PbThF6 (P-6, #174)
functional: HSE
volume: 17 Å³ per atom

K2PdF6 (P-3m1, #164)
functional: r2SCAN+rVV10
volume: 14 Å³ per atom
experiment: volume = 14.68 Å³/atom (diffraction)

Tl2BeBr4 (P4_2/mcm, #132)
functional: r²SCAN
energy of formation: -1.1 eV per atom

EuCO3 (P2_1/m, #11)
functional: r²SCAN
remark: the magnetic order is undecided
net moment: 1.4 μB per atom

GeP (I4mm, #107)
functional: r2SCAN+D4
volume: 18 Å³ per atom
experiment: GeP (C2/m): volume = 20.75 Å³/atom (90 K, diffraction)

BaNi2Ge (Pmmn, #59), double counting: fixed, kelvin: 600
functional: PBEsol+DMFT at 600 K with a fixed double counting, paramagnetic
paramagnet's gap by DMFT: 0.0 eV
mass enhancement by DMFT: 1.2
electronic heat capacity coefficient γ by DMFT, per formula unit: 6.2 mJ/(mol K²)
paramagnet's largest lasting local moment along one axis by DMFT: 0.1 μB
largest instantaneous local moment along one axis by DMFT: 0.95 μB

UNbB4 (Pbam, #55)
functional: r²SCAN
volume: 11 Å³ per atom

HeCoF3 (I4/mcm)
functional: r2SCAN+U
computed band gap: 2.4 eV

LiLaOTe (P4/nmm, #129)
functional: r2SCAN+rVV10
net moment: 0.0 μB per atom

VTcF6 (C2/m, #12)
functional: r2SCAN+U
volume: 14 Å³ per atom

Ca2FeSbO6 (P2_1/c, #14)
functional: r2SCAN+U
largest atomic moment: 4.02 μB
magnetisation: 0.00 T
lead of parallel spins over the best other order: -23 meV per magnetic atom

TaNBr (Pmmn, #59)
functional: r2SCAN+rVV10
density: 7.96 g/cm³
cohesive energy: 6.05 eV/atom
states at Fermi level: 0.202 per eV per atom

BaOsIr5P2 (P4/mmm, #123)
functional: GGA-PBE
density: 14.24 g/cm³
energy above competing phases: 22 meV/atom
cohesive energy: 6.45 eV/atom
states at Fermi level: 0.51 per eV per atom

YFe8Ni4 (I4/mmm)
functional: r²SCAN
density: 7.68 g/cm³
energy above competing phases: 32 meV/atom
cohesive energy: 4.73 eV/atom
states at Fermi level: 0.59 per eV per atom

Al3VO6 (P-1, #2)
functional: r2SCAN+U
density: 4.24 g/cm³

Mn4Sb2Se (P4_2/nmc, #137)
functional: r2SCAN+rVV10
density: 5.18 g/cm³
energy above competing phases: 92 meV/atom
cohesive energy: 3.48 eV/atom